Calculated properties

GAM gives ZnCuPtTa (space group F-43m) a formation energy from the elements of -0.17 eV atom⁻¹.
HSE06+BSE gives BTeF (space group P3m1) a binding energy of the lowest Q = 0 exciton of 0.396 eV, an E_X (lowest bright state) of 2.995 eV and a n at 589 nm including e–h interaction of 2.964.
rVV10 predicts that As3PTe6 (space group Cm) has a cell volume per atom of 30.0 Å3/atom.
r2SCAN meta-GGA predicts that Al2Cu3 (space group I4/mmm) (on the lattice of Pd3Al2) has an average nearest-neighbour interatomic distance of 2.631 Å and a mean Cu-site bond distance (CN = 14) of 2.818 Å.
DFT (PBEsol) gives SnBa4SiSe8 (space group Pm) (remark: without LO-TO splitting) a highest phonon wavenumber at q = 0 (without LO–TO splitting) of 417 cm-1.
r2SCAN meta-GGA gives Nb3CN2 (space group P-62m) a cell volume per atom of 11.1 Å3/atom.
OFR2 gives GaFe2B2 (space group P2/m) a density of states within about 0.4 eV of the Fermi energy of 0.339 states/eV per atom, a spin polarisation in the vicinity of the Fermi level of -2.01 % and a maximum spin magnetic moment on a single atom of 1.431 Bohr magnetons.
r2SCAN+D3(BJ) predicts that h-GaTe (+2.4% uniaxial strain along [1-100], other dimensions held) has a theoretical E_g (direct) of 0.927 eV. In the lab, GaTe (P63/mmc) shows a smallest direct gap of 1.45 eV (film, optical transmission).